DFT results

CdCsInTe3 (space group C2/c, no. 15) by rev-vdW-DF2 -> V/N 40.6 Å³ per atom; vs expt.: volume 39.58 Å³/atom (293 K, diffraction)